crystal; symmetry; case; theory; remark; result; lab value
ThNI; P4/nmm; (001) surface; band alignment in G0W0 (on r²SCAN's bands); -; "ionization energy (G0W0) 6.75 eV; G0W0 electron affinity 2.46 eV"; -
Mg2Zr4C5; P-3m1; -; r2SCAN; -; net magnetization 0.00 μB per atom; -
RbAgCl2; R-3m; -; r²SCAN+rVV10; -; "mass density 2.74 g/cm^3; cohesive energy Ec 2.99 eV/atom"; -
TlSbSe2; C2/m; -; r²SCAN+rVV10; -; "mass density 7.12 g/cm^3; formation energy ΔEcp relative to the most competing phases -20 meV per atom; cohesive energy Ec 3.02 eV/atom"; -
Rb₂K₂In₂O₃; P-1; -; HSE06; -; computed Eg^dir 1.34 eV; -
Cd₃GeSe₅; C222₁; anion: Se; r²SCAN+rVV10; -; hydrolysis reaction energy ΔE for H₂Se generation 0.41 eV per H₂O; -
Cd₃Br₂; P-3m1; (01-12) facet; r²SCAN+rVV10; perhaps lowered by a distortion; surface formation energy 0.10 J m⁻²; -
GeCl3[N(CH3)2] precursor at 450 °C; -; -; B3LYP-D3(BJ); -; reaction energy on oxide -0.24 eV; -
NpCu4Al8; I4/mmm; -; the free ion's multiplets; -; theoretical free-ion effective moment per f ion at 300 K 2.9 μB; -
PaUAs4; P21/m; -; r2SCAN; -; "max. atomic moment 1.97 μB; saturation magnetization 0.00 T; unsigned degree of spin polarisation at EF 0.0 %; magnetic energy difference ΔE = E_other − EFM (lowest-energy other order) -18 meV per magnetic atom"; -
UWB4; Cmmm; -; r2SCAN; -; "mass density 12.17 g/cm^3; formation energy ΔEcp relative to the most competing phases -17 meV per atom; cohesive energy Ec 6.91 eV/atom; electronic density of states at the Fermi level N(EF) 0.38 per eV per atom"; -
Nb₂CSe₂; R-3m; -; r²SCAN+rVV10; -; atomic volume 17.4 Å³ per atom; -
Cu₂HfBr₆; R-3; (10-14) facet; r²SCAN+D4; -; surface formation energy 0.12 J m⁻²; -
Ra₃MgS₃Br₂; P6₃/mcm; -; r2SCAN; -; ΔEf -2.14 eV/atom; -
Cs₂Li₃TlO₄; Ibam; -; r2SCAN; -; "mass density 5.59 g/cm^3; formation energy ΔEcp relative to the most competing phases 34 meV per atom; cohesive energy Ec 3.46 eV/atom"; -
Rh₄Cu₂Ge₂H; C2; non-spin-polarized; r2SCAN; -; atomic volume 12.2 Å³ per atom; -
HfO2: monoclinic HfO2 with 1 C and 2 F added, structure e1b417; -; -; PBEsol; -; total energy change from the initial state -2.65 eV; -
AgCuZnBr4; I-4; -; r2SCAN; -; net magnetization 0.00 μB per atom; -
NiRhBiTe; P3m1; -; r2SCAN; -; computed band gap Eg 0.00 eV; -
LiBe₄AlN₄; P2/m; -; r2SCAN; -; net magnetization 0.00 μB per atom; -
SrCu₂(BO₃)₂ (SCBO); I4/mcm; -; r2SCAN; -; atomic volume 12.3 Å³ per atom; volume 12.25 Å³/atom (diffraction)
BaIrSi₃; I4mm; -; PBE; -; ΔEf -0.54 eV/atom; -
ReP₂; Pnnm; (110) facet; r2SCAN; -; WF 4.93 eV; -
AlPa2GeTe2; P-4m2; -; r2SCAN; -; "max. atomic moment 0.73 μB; saturation magnetization 0.00 T; unsigned degree of spin polarisation at EF 0.0 %; magnetic energy difference ΔE = E_other − EFM (lowest-energy other order) -21 meV per magnetic atom"; -